According to SevenNet-0 (machine-learned potential), Sr2ZrSnO6 in No. 99 has a formation energy from the elements of -2.73 eV/atom.

According to PBEsol, GaBNAs in R3m has a mean atomic volume of 12.7 Å^3/atom.

At the PBEsol level, Ba2Si3Ge in C2221 shows a mean density of states in a window of roughly ±0.4 eV centred on EF of 0.339 states/eV per atom and an energy difference ΔE with respect to the Imm2 ordered configuration of -3.163 meV per atom.

According to PBE+D3(BJ), TaW3S8 in No. 8 (biaxially strained by -1% in the (100) plane) has a lattice parameter a of 12.06 Å, a lattice constant b of 3.167 Å, a c of 10.98 Å, a density ρ of 7.923 g/cc, an average nearest-neighbor distance of 2.405 Å and a shortest bond length from Ta to its first coordination sphere of 2.432 Å.

According to PBE, Li2TeO4 in No. 63 (remark: doubtful: it includes the strain energy of another functional's geometry) has a formation energy from the elements of -1.26 eV/atom.

At the PBEsol level, TiCrO4 in No. 31 (shear strain of +2.25% between the [010] and [001] directions) shows a net magnetization of 0.33 Bohr magnetons per atom.

At the r2SCAN level, PbSnO3 in No. 221 (20 GPa) shows a Hill-averaged Poisson ratio of 0.300, a longitudinal sound speed in the polycrystalline material of 6.445 km s⁻¹, a S-wave velocity of the polycrystalline material of 3.443 km s⁻¹ and a ΘD (elastic) of 495.8 K.

According to WC, Li2AgAlN2 in No. 31 has a calculated band gap of 0.31 eV.

At the r2SCAN level, SrAg2Si2 in No. 139 shows a calculated band gap of 0.00 eV.

According to PBE, Ca3CdF8 in No. 65 has a calculated Eg (direct) of 5.132 eV.

At the PBE+U level, KCrGeO4 in No. 198 shows a calculated E_CBM − E_VBM over the mesh k-points only (may exceed the true Eg, taken as 0 if below 0.1 eV) of 1.85 eV.

According to PBEsol, CsKMnH6 in No. 216 (remark: doubtful) has a lowest Γ-point phonon frequency excluding acoustic modes (imaginary reported as negative) of -82.62 cm^-1.

At the PBE level, TaW3 in No. 225 (remark: without LO-TO splitting) shows a highest phonon wavenumber at q = 0 (without LO–TO splitting) of 199 cm^-1.

At the WC level, WNbS2Se2 in No. 156 shows a mean density of states in a window of roughly ±0.2 eV centred on EF of 0.467 states/eV per atom.

At the r2SCAN level, InAl2As3 in P3m1 (-3% biaxial strain in the (0001) plane) shows a mean atomic volume of 23.6 Å^3/atom.

At the PBE level, HfZrO4 in No. 115 (remark: doubtful: it includes the strain energy of another functional's geometry) shows a formation energy from the elements of -3.48 eV/atom.

According to GFN1-xTB (tight binding), 2H-WSSe in No. 186 (+2% equibiaxial strain in (0001), other strain components zero) (remark: doubtful: it relaxed to a cell whose proportions differ from the given one's by over 8%; without LO-TO splitting) has a highest phonon wavenumber at q = 0 (without LO–TO splitting) of 410 cm^-1. Measurements on WSSe (Janus 2H-type monolayer, P3m1) find a highest zone-centre phonon of 420 cm⁻¹ (monolayer, 298 K, Raman).

At the PBEsol level, Si2GeO6 in C222 (at 7.5 GPa) shows a mean atomic volume of 13.8 Å^3/atom.

At the rigid-ion Morse (force field) level, SrTiO3 in Amm2 (+0.8% uniaxial strain along [100]) shows a mean atomic volume of 12.1 Å^3/atom. In the lab, unstrained SrTiO3 (Pm-3m) shows a volume of 11.91 Å³/atom (diffraction).

At the PBE level, HfZr2TiN4 in No. 25 shows a lattice parameter a of 3.130 Å, a lattice constant b of 5.399 Å, a c of 5.413 Å, a density ρ of 8.439 g/cc, an average nearest-neighbor distance of 2.230 Å and a shortest bond length from Ti to its first coordination sphere of 2.207 Å.

At the HSE06 level, an ultrathin sheet of HfSSe shows a calculated band gap of 1.43 eV.

According to MACE-MPA-0 (machine-learned potential), NaSn3 in No. 221 (under uniaxial strain of +2.4% in the [001] direction, other dimensions fixed) has a lowest Γ-point phonon frequency excluding acoustic modes (imaginary reported as negative) of 18.51 cm^-1.

At the PBEsol level, Sc3AlO6 in No. 146 shows a formation energy from the elements of -3.44 eV/atom.

According to r2SCAN, body-centered cubic W has a mean atomic volume of 16.0 Å^3/atom. In experiments on it, the volume is 15.85 Å³/atom (diffraction).